According to DFT (PBEsol), In2GaAlSb4 in Pm, No. 6 has a volume of 31.7 Å³ per atom.

According to PET-OMat-S (machine-learned potential), Ag2NiSn in P4/nmm has a volume of 17.1 Å³ per atom.

At the PET-OMAD-S (machine-learned potential) level, In3AlGa2P3As3 in P31m, No. 157 (+1% biaxial strain in the (0001) plane) shows a volume of 24.4 Å³ per atom.

According to vdW-DF, Cd5S3SeTe in Imm2 (at 2 GPa) has a volume of 28.5 Å³ per atom.

According to DFT (PBEsol), CoNi2Al3 in C2/m, No. 12 has a volume of 11.6 Å³ per atom.

At the r2SCAN meta-GGA level, In2GaAlN4 in Aem2, No. 39 shows a volume of 13.1 Å³ per atom.

At the DFT-LDA level, Li2NbOsS6 in R3, No. 146 shows a volume of 16.8 Å³ per atom.

According to r2SCAN meta-GGA, KLaZrTiO6 in I-4, No. 82 has a volume of 12.9 Å³ per atom.

At the SevenNet-l3i5 (machine-learned potential) level, Ta2Nb4C3 in P-3m1, No. 164 shows a volume of 14.3 Å³ per atom.

According to DFT (PBE), Ti2AgAl5 in P2 has a volume of 16.6 Å³ per atom.

According to DFT (PBE), AlP in Pa-3 has a volume of 19.1 Å³ per atom.

According to PET-OMAD-S (machine-learned potential), Sc2InAl3N6 in Amm2 (-1% biaxial strain in the (001) plane) has a volume of 10.0 Å³ per atom.

According to PET-MAD-S 1.6 (machine-learned potential), Ta2MoHg in Fm-3m, No. 225 has a volume of 17.8 Å³ per atom.

According to PET-OMAD-S+D3(BJ) (machine-learned potential), MgSiO3 in Pbcn, No. 60 has a volume of 10.6 Å³ per atom. Experimentally, MgSiO3 (Pbcn) has a volume of 11.19 Å³/atom (diffraction).

According to DFT-LDA, In2TeSe in R3m, No. 160 has a volume of 30.2 Å³ per atom.

At the DFT (PBEsol) level, Al8P3As5 in R3m, No. 160 shows a volume of 22.0 Å³ per atom.

At the PET-MAD-S 1.6+D3(BJ) (machine-learned potential) level, Zr2HfTiO8 in Immm shows a volume of 12.1 Å³ per atom.

At the WC level, Sr2PdO3 in Immm (-1% uniaxial strain along [001]) shows a volume of 14.7 Å³ per atom. When unstrained Sr2PdO3 (Immm) is measured, the volume is 15.05 Å³/atom (diffraction).

At the r2SCAN meta-GGA level, B2 ZrZn shows a volume of 18.3 Å³ per atom. Experimentally, ZrZn (Pm-3m) has a volume of 18.56 Å³/atom (diffraction).

According to DFT (PBEsol), In2TeS in Fmmm, No. 69 has a volume of 28.1 Å³ per atom.

At the RPBE level, RbNaS in P4/nmm, No. 129 shows a volume of 30.7 Å³ per atom. In the lab, RbNaS (P4/nmm) shows a volume of 27.78 Å³/atom (diffraction).

At the PBE+D3(BJ) level, TaMoS4 in P-6m2, No. 187 (-0.5% biaxial strain in the (0001) plane) shows a volume of 17.9 Å³ per atom.

According to MACE-MPA-0 (machine-learned potential), orthorhombic BeSiN2 has a volume of 8.5 Å³ per atom. Experiment gives BeSiN2 (Pna21) a volume of 8.36 Å³/atom (diffraction).

According to DFT (PBE), CsCl-type LaZn in Pm-3m, No. 221 (-2% biaxial strain in the (111) plane) has a volume of 25.8 Å³ per atom. In experiments on unstrained LaZn (Pm-3m), the volume is 26.37 Å³/atom (diffraction).